DFT results

When delafossite LuAgO2 (space group R-3m, No. 166) is calculated with HSE06@PBE, the calculated Eg^dir is 4.585 eV.
When Sr3Hf2SnO9 (space group P4/mmm) is calculated with PBEsol, the directionally averaged hole effective mass (harmonic mean) is 1.285 m₀.
We ran HSE06@PBE on Cd2InGa3O8 (space group R-3m, No. 166) (+2.4% biaxial strain in the (0001) plane, other dimensions held) and found that its calculated Eg^dir is 2.749 eV.
When a two-dimensional crystal of WMoS4 is calculated with PET-OMat-S (machine-learned potential) (remark: without LO-TO splitting), the top zone-centre optical mode is 448 1/cm.
We ran SevenNet-l3i5 (machine-learned potential) on ramsdellite MnO2 (space group Pnma) and found that its volume per atom is 10.6 Å3/atom. In the lab, it shows a volume of 9.87 Å³/atom (diffraction).
When 14H-SiC (space group P3m1) (-0.75% biaxial strain in the (10-10) plane) is calculated with GLLB-SC, the calculated E_gap is 3.03 eV. In experiments on unstrained SiC (α (wurtzite), P63mc), the band gap is 3.3 eV (indirect).
When Ge2Si (space group I-4m2, No. 119) (+2% biaxial strain in the (110) plane, other dimensions held) is calculated with PBE0@PBE, the calculated E_gap is 1.50 eV.
We ran PBE on SrZrCu4Si4 (space group P4mm, No. 99) (on the lattice of SrZrPd4Si4) and found that its DOS within ~0.2 eV of EF is 0.292 states/eV per atom.
We ran PBE on AuSbTe2 (space group R3m, No. 160) (-1% biaxial strain in the (0001) plane) (remark: doubtful) and found that its strain energy Es is 0.548 meV per atom.
When In2SeS (space group R3m, No. 160) is calculated with HSE06@PBE, the calculated E_gap is 1.01 eV.
When Mg2AsI (space group R3m) (-1.5% biaxial strain in the (0001) plane) is calculated with LDA, the volume per atom is 29.8 Å3/atom.
We ran PBE on WMoO6 (space group Pmma, No. 51) (+2% biaxial strain in the (100) plane) and found that its strain energy Es is 10.67 meV per atom and its average of the two in-plane principal stresses (tension taken as positive) is 5.945 GPa.
We ran PBEsol on VW7N8 (space group P3m1) (+1.5% uniaxial strain along [0001]) and found that its average transverse strain is -0.472 %.
When NdBi2O4Br (space group P4/mmm, No. 123) is calculated with PBE, the volume per atom is 18.5 Å3/atom. In the lab, it shows a volume of 17.78 Å³/atom (diffraction).
We ran GFN1-xTB (tight binding) on Ge4Si5C5 (space group Cm, No. 8) (remark: doubtful: it relaxed to a cell whose proportions differ from the given one's by over 8%) and found that its volume per atom is 14.7 Å3/atom.
We ran mBJ on Mg3Zn5O8 (space group Cm, No. 8) (-1.5% uniaxial strain along [100]) and found that its calculated Eg^dir is 3.355 eV.
We ran MACE-MPA-0 (machine-learned potential) on B3NPAs (space group Cm, No. 8) and found that its ΘD (elastic) is 744.9 K.
When B31 nickel monosilicide (+1% biaxial strain in the (001) plane) is calculated with GFN1-xTB (tight binding) (remark: doubtful: it relaxed to a cell whose proportions differ from the given one's by over 8%), the min. optical phonon freq. at Γ (imag. as negative) is 66.16 1/cm.
We ran PET-MAD-S 1.6 (machine-learned potential) on Ge2Pb9C (space group P3m1) and found that its VRH shear modulus G is 9.54 GPa, its Hill Young's modulus EH is 26.27 GPa, its elastic constant C11 is 44.81 GPa, its elastic constant C12 is 26.70 GPa, its elastic constant C13 is 31.53 GPa and its elastic constant C33 is 54.37 GPa.
We ran PBE on AuAgPb3 (space group C2, No. 5) (-3% uniaxial strain along [001]) and found that its DOS within ~0.2 eV of EF is 0.427 states/eV per atom.
When Cd3Al2O6 (space group R3m, No. 160) is calculated with PBEsol, the calculated density is 5.893 g/cm³, the average nearest-neighbor distance ⟨dNN⟩ is 2.021 Å, the unit-cell parameter a is 3.226 Å, the cell parameter along the c axis is 45.68 Å and the average first-shell bond length around the Al site is 1.974 Å.
We ran PET-OMat-S (machine-learned potential) on Ta5VC3N3 (space group Imm2, No. 44) and found that its VRH shear modulus G is 158.8 GPa, its Hill Young's modulus EH is 400.9 GPa, its isotropic Poisson ratio (VRH) is 0.263, its longitudinal sound velocity vl (polycrystalline) is 6.324 km/s, its shear sound speed (polycrystalline) is 3.588 km/s and its ΘD (elastic) is 524.7 K.
We ran PET-OMat-S (machine-learned potential) on GeWO5 (space group Pmc2_1, No. 26) and found that its min. optical phonon freq. at Γ (imag. as negative) is 39.80 1/cm.
When magnesium germanium nitride (MgGeN2) (space group P3m1, No. 156) is calculated with LDA, the electron effective mass is 0.15 m₀.